Calculated properties

tetragonal YScIn2N4 in I-4m2 | PBEsol | bulk modulus K: 179 GPa
cubic AlB3P4 in P-43m | PET-OMAD-S (machine-learned potential) | bulk modulus K: 132 GPa
trigonal Hf2VCN2 in P3m1 | PET-OMat-S (machine-learned potential) | bulk modulus K: 240 GPa
rhombohedral CdSnF6 in R-3 | PET-OMAD-S (machine-learned potential) | bulk modulus K: 15 GPa
B1 KBr | PBEsol | bulk modulus K: 16 GPa; vs lab value: bulk modulus 15 GPa
B1 SrO | PBE | bulk modulus K: 85 GPa; vs lab value: bulk modulus 91.2 GPa
tetragonal InGa3As4 in P-4m2 | PBEsol | bulk modulus K: 64 GPa
B1 BaS, (110) in-plane biaxial strain of -2.4% | PBEsol | bulk modulus K: 53 GPa; vs lab value: unstrained BaS (Fm-3m): bulk modulus 55.6 GPa
α-Ta2C in P-3m1 | PET-OMAD-S (machine-learned potential) | bulk modulus K: 232 GPa
wurtzite CdS in P63mc | WC | bulk modulus K: 69 GPa; vs lab value: bulk modulus 60.7 GPa
cubic Li8Se3O in Pm-3m | PET-OMAD-S+D3(BJ) (machine-learned potential) | bulk modulus K: 48 GPa
hexagonal GaN, uniaxial [0001] strain of -2% | PBEsol | bulk modulus K: 200 GPa; vs lab value: unstrained GaN (P63mc): bulk modulus 180 GPa